Computed values

1. MgScPd5Pt (space group I2_12_12_1): DFT-r2SCAN volume 15.4 Å³ per atom
2. Nb7Mo (space group P4/mmm): DFT-r2SCAN DOS near EF (about ±0.4 eV) 1.231 states/eV per atom
3. Cu3In7 (space group Im-3m), neutral antisite Cu on the In sublattice (4-fold site), 40-site supercell: DFT-PBEsol DOS near EF (about ±0.4 eV) 0.381 states/eV per atom
4. Co3Pt4Cu (space group P4/mmm), (110) face, t_film = 3.8 Å: DFT-PBEsol DOS near EF (about ±0.2 eV) 1.266 states/eV per atom, spin polarization near EF -64.67 %, maximum local spin moment 2.088 μB
5. Mg2Sc2Co (space group I4/mmm), (101) face, t_film = 12.3 Å: DFT-HSE06 calculated energy gap 0.00 eV
6. stishovite (SiO2), (100) face, t_film = 8.4 Å: DFT (LDA) (remark: doubtful: it includes the strain energy of another functional's geometry) γ_surf 1.66 J m⁻² [observed: SiO2 (phase not stated): mean surface energy 0.287 J/m² (surface free energy in vacuo)]
7. Pt2Pd4B (space group Fddd), Pd-site Fe, 1 in every 16 substituted: BEEF-vdW (remark: doubtful: it includes the strain energy of another functional's geometry) ΔE_sub 0.09 eV
8. MoVS3Se (space group Pmm2): mBEEF DOS near EF (about ±0.4 eV) 0.487 states/eV per atom
9. HfZrAu2Ge4 (space group P4mm), neutral antisite Au on the Hf sublattice, 32-atom simulation cell, with respect to the elemental phases: DFT-r2SCAN ΔEf 3.21 eV
10. CdO (space group Pm-3n): DFT-HSE06 ΔEf -0.98 eV atom⁻¹ [observed: CdO (rock salt, Fm-3m): formation enthalpy -257 kJ/mol (298.15 K, dissolution calorimetry in 37% HCl)]
11. BaB6 (space group Pm-3m), B-site Cl, dopant: Cl, 4.17%: DFT-PBEsol mean dopant–neighbour distance over the 5 closest atoms 2.399 Å, per-atom volume change ΔV/V0 5.954 %
12. Hf3Ru2Pd (space group P4/mmm): DFT-PBEsol (remark: without LO-TO splitting) maximum zone-center phonon frequency (no LO-TO splitting) 192 cm^-1
13. In4NAs3 (space group Amm2), As-site S (site 1 of 2), 1 in every 12 substituted: DFT-PBEsol ΔE_sub -1.11 eV
14. ScCu3Ga2 (space group P6_3/mmc), neutral native Ga interstitial, 36-site supercell: DFT-r2SCAN maximum change in position of a host atom 0.518 Å
15. ZrS2 (space group P6_3mc), Zr-site Y, 1 in every 8 substituted: r2SCAN+rVV10 calculated largest energy gap near the Fermi level 1.112 eV, calculated energy gap between occupied and unoccupied states 0.000 eV [observed: undoped ZrS2 (phase not stated): band gap 1.7 eV (bulk)]
16. Sc2SbTe (space group P4/mmm), (110) face, t_film = 14.5 Å: DFT-HSE06 workfunction 3.43 eV
17. LaSb (space group P4/mmm), (110) face, t_film = 8.8 Å: DFT-HSE06 (remark: doubtful) DOS near EF (about ±0.2 eV) 0.334 states/eV per atom
18. SrMg2Ag4 (space group I4/mmm), (100) face, t_film = 14.3 Å: DFT-r2SCAN DOS near EF (about ±0.2 eV) 0.428 states/eV per atom
19. HfZrAg (space group I4mm), (110) surface, 4.5 Å film: r2SCAN+SOC workfunction 3.86 eV
20. La2Cu3Ge (space group Fmmm): rev-vdW-DF2 DOS near EF (about ±0.4 eV) 0.688 states/eV per atom
21. TaWN2 (space group Cmc2_1), Ta-site Bi, 1 in every 8 substituted: DFT-r2SCAN DOS near EF (about ±0.4 eV) 0.351 states/eV per atom
22. CuAl2-type AgIn2, In-site As, 1 in every 16 substituted: DFT-PBEsol DOS near EF (about ±0.4 eV) 0.361 states/eV per atom
23. Y7Ga3N2 (space group P2/m), Al substituting for Ga (16-fold site), 1 in 6: r2SCAN+D3(BJ)-ATM+SOC (remark: doubtful: it includes the strain energy of another functional's geometry) ΔE_sub 0.38 eV
24. Ga4AlN2P3 (space group R3m), (11-20) face, t_film = 3.6 Å: SCAN+rVV10 (remark: doubtful: it includes the strain energy of another functional's geometry) γ_surf 0.57 J m⁻²